Compound	Symmetry	Case	expt.	Functional	Remark	Result
TaWGe2Si2	C2/m	biaxially strained by +3% in the (010) plane	-	LDA	doubtful: the k-mesh, or the interpolation on it, may be too coarse	density of states within about 0.2 eV of the Fermi energy 0.277 states/eV per atom
LiBaAs	P-6m2	biaxially strained by -1.2% in the (0001) plane	-	PBEsol	-	strain energy per atom 2.343 meV/atom; mean biaxial stress (tension positive) -1.193 GPa
wolframite-type ScTaO4	-	biaxially strained by -4.5% in the (001) plane	-	PBEsol	-	d_max from Sc to its first coordination shell 2.088 angstrom; strain along the (001) plane normal 3.749 %
wurtzite GaSb	-	-	GaSb (zinc blende, F-43m): highest zone-centre phonon = 225.6 cm⁻¹ (Raman scattering)	PET-OMat-S (machine-learned potential)	without LO-TO splitting	maximum zone-center phonon frequency (no LO-TO splitting) 210 1/cm
In2Ga2Se3Te	P3m1	-	-	PBEsol+D3(BJ)	-	calculated electronic band gap 0.00 eV
AlN	Fm-3m	biaxially strained by +1.6% in the (111) plane	-	PBE+D4	-	lowest Γ-point phonon frequency excluding acoustic modes (imaginary reported as negative) 440.4 1/cm
PbSnTe2	P4/mmm	+2.4% strain applied along the [001] axis	-	vdW-DF-cx	-	average volume per atom 34.2 Å³/atom
anti-NiAs-type NbN	-	ε = +2% along [0001], all other strain components zero	-	PBE	-	lowest Γ-point phonon frequency excluding acoustic modes (imaginary reported as negative) 162.9 1/cm
Co21Cd2B6	Fm-3m	-	-	PBE	-	unit-cell parameter a 10.59 angstrom
CdI2	-	sheet, -2% biaxial strain in its plane	-	PBE	-	calculated electronic band gap 2.40 eV
Tl2SrPbI6	C2/m	-	-	PBEsol	-	average volume per atom 40.5 Å³/atom
Sn3ZnO4	P4mm	-	-	PBE+D3(BJ)	-	calculated direct gap Eg,dir 1.341 eV
W3MoN4	Pmm2	+1.6% biaxial strain in the (100) plane, other dimensions held	-	PBE	-	density of states within about 0.2 eV of the Fermi energy 0.435 states/eV per atom; strain energy per atom 11.02 meV/atom; mean biaxial stress (tension positive) 6.268 GPa
InGaAlAs3	P3m1	-	-	PBE	-	bulk modulus B0 57 GPa
zinc-blende BP	-	-	BP (F-43m): smallest direct gap = 4.25 eV (film, photo- and electroreflectance)	PW91	-	calculated direct gap Eg,dir 3.425 eV
MnZrO3	R-3	-1.6% uniaxial strain along [1-100]	-	rigid-ion Morse (force field)	-	strain energy per atom 1.965 meV/atom; σ_uniaxial (tensile > 0) -3.076 GPa
BaWF6	Fm-3m	-	-	PBE	-	average volume per atom 24.2 Å³/atom
ZnHfO3	R3c	-	-	PBEsol	-	calculated direct gap Eg,dir 3.556 eV
AgIn	P-6m2	-	-	PET-OMat-S (machine-learned potential)	-	average volume per atom 21.5 Å³/atom
Au	-	-	volume = 16.88 Å³/atom (293 K, diffraction)	LAK	-	average volume per atom 19.3 Å³/atom
AlBN2	P3m1	-1.2% biaxial strain in the (0001) plane	-	LDA	-	strain energy per atom 4.458 meV/atom; mean biaxial stress (tension positive) -7.645 GPa
Ag3Zn3CdSn	Pmm2	-	-	SevenNet-0 (machine-learned potential)	-	formation enthalpy -0.01 eV per atom
RbNb2O6	Fd-3m	-	-	LDA	-	average volume per atom 15.6 Å³/atom
Pd3Ni3GeSi2	Pm	-3% strain applied along the [100] axis	-	PET-OMat-S (machine-learned potential)	-	average volume per atom 13.1 Å³/atom